Simulation summary

- (110) NbWMo2 surface in F-43m, 9.0 Å film: MS-PBEl (remark: doubtful: it includes the strain energy of another functional's geometry) surface energy 2.99 J/m2
- MgTi4S8 in R-3m, N_S defect (3-fold site), 1 in 32: hybrid DFT (HSE06) density of states within about 0.4 eV of the Fermi level 0.307 states/eV per atom
- Ta3W4 in I4/mmm: DFT (PBEsol) volume 16.4 Å³/atom
- NaSO4 in P-1: hybrid DFT (HSE06) lattice constant a 4.876 Å, lattice constant b 5.715 Å, lattice constant c 6.079 Å, density 2.496 g/cm³, mean distance to the nearest neighbour 1.595 Å, shortest distance between two atoms 1.438 Å [experiment: a = 4.78, b = 5.575, c = 6.091 Å (single crystal, 150 K, single-crystal X-ray diffraction, on the paper's own axes), density 2.4 g/cm³ (298 K)]
- Mg14GaSn in P-6m2, N_i^0 defect, 32-atom cell, from the pure elements: DFT (r2SCAN) formation energy -1.66 eV
- Zr5GaIn2 in I4/mcm: DFT (r2SCAN) volume 21.7 Å³/atom
- Y4CS3 in I4/mmm, N_S defect (site 1 of 2), 1 in 12: mBEEF density of states within about 0.4 eV of the Fermi level 0.260 states/eV per atom
- PtPdZn4, film with its surfaces parallel to the (100) planes, about 8 Å thick (on the ordered crystal's own axes), with Ag for the outermost Zn: hybrid DFT (HSE06) density of states within about 0.2 eV of the Fermi level 0.232 states/eV per atom
- ZrMo2Se4Te2 in Cm, nanosheet, 1 layer: DFT (r2SCAN) (remark: doubtful) electron affinity 5.00 eV
- (110) Nb2CrMn surface in Fm-3m, 4.3 Å film: DFT (PBEsol) calculated band gap 0.00 eV
- Hf2FeCu in P4/mmm: DFT (r2SCAN) bulk modulus 138 GPa
- Sr6TaO8 in Fm-3m, Pb_Sr defect, 1 in 12: hybrid DFT (HSE06) substitution energy 2.18 eV
- Li2MgRuO4 in P2/m, Li_Ru^0 defect, 32-atom cell, from the pure elements: DFT (PBEsol) (remark: doubtful: the cell isn't fully relaxed) formation energy -1.14 eV
- L12 MnPt3 in Pm-3m: optB88-vdW density of states within about 0.4 eV of the Fermi level 0.866 states/eV per atom, spin polarisation near the Fermi level 35.83 %, largest spin moment on one atom 3.683 μB [experiment: ordered moment 3.6 μB (for Mn, 77 K, neutron diffraction with magnetization)]
- PuP in Fm-3m: DFT-LDA density of states within about 0.4 eV of the Fermi level 2.926 states/eV per atom, spin polarisation near the Fermi level 92.37 %, largest spin moment on one atom 4.413 μB [experiment: ordered moment 0.77 μB (NaCl type, for Pu, neutron diffraction)]
- Ca2CdSbBr3 in P4/mmm: DFT-LDA calculated band gap 0.00 eV